Calculated properties

[GGA-PBEsol] GeSiC (Imm2), +1% biaxial strain in the (001) plane: volume = 14.3 Å³/atom
[PET-OMAD-S (machine-learned potential)] Ag3In3SnSb (Pm), +1.2% biaxial strain in the (010) plane: volume = 22.9 Å³/atom
[GGA-PBEsol] Hf2CN (Imma): density = 13.50 g/cm³, mean distance to the nearest neighbour = 2.269 Å, lattice constant a = 6.435 Å, lattice constant b = 9.102 Å, lattice constant c = 6.434 Å
[GGA-PBEsol] Pb2HfZrO6 (I4mm): hole mass (harmonic mean over directions) = 0.563 m_e
[r²SCAN] Bi2O3 (bismuth trioxide) (R-3c): hole mass (harmonic mean over directions) = 1.205 m_e
[PBE+U] F2 Nb1 Ni1 O2 (C2/c): lattice constant a = 11.29 Å, lattice constant b = 5.352 Å, lattice constant c = 5.815 Å, β of the conventional cell = 114.5 °
[PET-OMat-S (machine-learned potential)] intermetallic CuAl (P3m1): volume = 13.7 Å³/atom; vs experiment: CuAl (C2/m): volume 14.03 Å³/atom (diffraction)
[LDA] Mo1 S1 Te3 W1 (P3m1), uniaxial strain ε = -2% along [11-20] (remark: doubtful): mean electron mass = 0.50 m_e